We ran HSE06+D3 on 2H-CrS₂ [P6₃/mmc, No. 194] and found that its computed E_g is 1.02 eV. We ran HSE06 on Al₂Nb₂O₇ [C2/m, No. 12] and found that its computed E_g is 0.61 eV. When Ga₁₂N₁₄O₂Zn₅ [Pm, No. 6] is calculated with HSE06, the computed E_g is 1.93 eV. When OsSiTe [P21/c] is calculated with DD-RSH-CAM with spin-orbit coupling, the computed E_g is 1.01 eV. We ran HSE06 on Ca₂F₂O₂ [C2/c, No. 15] and found that its computed E_g is 5.78 eV. When BeCu₂S₄Sn [I-42m, No. 121] is calculated with HSE06, the computed E_g is 1.16 eV. When Co3Pt [I4/mmm] is calculated with r2SCAN, the computed E_g is 0.00 eV. Experiment gives GaO4Ta (P2/c) a band gap of 4.61 eV (powder, diffuse reflectance). We ran an optimally tuned hybrid with spin-orbit coupling on GaO₄Ta [Pnc2, No. 30] and found that its computed E_g is 5.61 eV. When Ir₄Rh [R-3m, No. 166] is calculated with r2SCAN, the computed E_g is 0.00 eV. We ran HSE06 on Ga₂InOs [P-42₁m, No. 113] and found that its computed E_g is 0.61 eV. When HfNiSi [P-62m, No. 189] is calculated with HSE06, the computed E_g is 0.00 eV. When B₄N₄Zn [P-3m1, No. 164] is calculated with r2SCAN+rVV10, the computed E_g is 0.00 eV. We ran r2SCAN+U on NiCr2O7 [P21/c] and found that its computed E_g is 2.34 eV. We ran r2SCAN on Au₄LiNa [F-43m, No. 216] and found that its computed E_g is 0.00 eV. When LuO₆TaTi [P2₁/c, No. 14] is calculated with HSE06, the computed E_g is 5.33 eV. We ran r2SCAN on HgZn2Sb3 [Pbca] and found that its computed E_g is 0.13 eV. When BeMgO₄Si [Cmcm, No. 63] is calculated with r2SCAN, the computed E_g is 5.96 eV. Experimentally, InSe2Tl (I4/mcm) has a band gap of 1.1 eV. When InSe₂Tl [R-3m, No. 166] is calculated with HSE06, the computed E_g is 0.51 eV. When BiCs₂LiO₃ [P2₁/m, No. 11] is calculated with HSE06, the computed E_g is 3.87 eV. When AlCuHg₂Te₄ [I-42m, No. 121] is calculated with HSE06, the computed E_g is 0.93 eV. We ran r2SCAN+D4 on WO2 [P63/mmc] and found that its computed E_g is 1.19 eV. We ran GW (G0W0 from HSE06) on Al₂As₅CuSi₂ [P1, No. 1] (start: HSE06) and found that its computed E_g is 1.68 eV. We ran G0W0 with spin-orbit coupling on Br₃Lu [R-3c, No. 167] and found that its computed E_g is 6.15 eV. We ran PBEsol on Re₃TiW₆ [P4/mmm, No. 123] and found that its computed E_g is 0.00 eV.